Calculated properties

Ti5C2N3 (space group C2/m), +0.5% biaxial strain in the (001) plane by LAK -> near-Fermi-level density of states (DOS, window half-width ≈ 0.2 eV) 0.333 states/eV per atom
trigonal W₃SnSSe₇ (space group P3m1, no. 156) by LDA (remark: doubtful: it includes the strain energy of another functional's geometry) -> E_f -0.43 eV atom⁻¹
TiVSi4 (space group F222), +2% biaxial strain in the (100) plane by AM05 -> near-Fermi-level density of states (DOS, window half-width ≈ 0.2 eV) 0.374 states/eV per atom
tetragonal TaWCo₆ (space group P4/mmm, no. 123), (001) in-plane biaxial strain of -3.6% by GGA-PBEsol -> lattice constant a 3.440 Å, cell parameter along the c axis 7.382 Å, mass per unit volume 13.66 g/cm^3, mean NN distance 2.432 Å, shortest Ta–neighbor distance in the first coordination shell 2.432 Å, distance from tantalum to the furthest atom in its first coordination sphere 2.553 Å
Hf2V2CN3 (space group C2/m), +3% biaxial strain in the (100) plane by r²SCAN -> lattice constant a 10.13 Å, lattice constant b 3.187 Å, cell parameter along the c axis 5.466 Å, mass per unit volume 9.806 g/cm^3, mean NN distance 2.099 Å, shortest V–neighbor distance in the first coordination shell 2.039 Å
tetragonal Ba₂MnHgS₄ (space group P4/mmm, no. 123), in the ferromagnetic phase by LDA -> near-Fermi-level density of states (DOS, window half-width ≈ 0.4 eV) 0.249 states/eV per atom, degree of spin polarisation around EF -63.49 %, largest single-site spin moment (m_max) 3.660 μB
cubic RbBr (space group Fm-3m, no. 225), lattice parameters set to RbI values by GGA-PBE -> ⟨ε∞⟩ 2.246, polarization-averaged long-wavelength refractive index 1.499, extraordinary minus ordinary refractive index 0.000; vs measured: unstrained RbBr (NaCl structure, Fm-3m): electronic permittivity 2.33 (square of refractive index); unstrained RbBr (rocksalt, Fm-3m): refractive index 1.55 (single crystal)
PbSnBr6 (space group P312) by rev-vdW-DF2 -> single-crystal elastic constant C33 16.89 GPa, single-crystal elastic constant C44 1.27 GPa, polycrystalline Poisson's ratio ν (Hill average) 0.368
cubic Au (space group Fm-3m, no. 225) by GGA-PBEsol -> atomic volume 17.0 Å³/atom; vs measured: volume 16.88 Å³/atom (293 K, diffraction)
CuGeAlAs2 (space group Pmmm) by LDA -> E_f 0.23 eV atom⁻¹
monoclinic AuCu₃Sn₄ (space group P2/m, no. 10) by MACE-MPA-0 (machine-learned potential) -> lowest zone-centre optic mode frequency (negative when imaginary) 30.40 cm-1
rhombohedral TeO₃ (space group R-3c, no. 167), (0001) in-plane biaxial strain of -3% by SevenNet-0 (machine-learned potential) -> atomic volume 11.6 Å³/atom; vs measured: unstrained TeO3 (R-3c): volume 11.27 Å³/atom (diffraction)
MgB2Cl8 (space group P-3m1) by PBE+D3(BJ) -> E_f -1.11 eV atom⁻¹
Li2PbGeSe4 (space group I-4) by GGA-PBEsol -> average electron effective mass 0.75 m_0
orthorhombic VTiGe₂Si₂ (space group F222, no. 22) by GGA-PBEsol -> near-Fermi-level density of states (DOS, window half-width ≈ 0.2 eV) 0.352 states/eV per atom
hexagonal GeHfO₄ (space group P6₃mc, no. 186) by r²SCAN -> average electron effective mass 0.70 m_0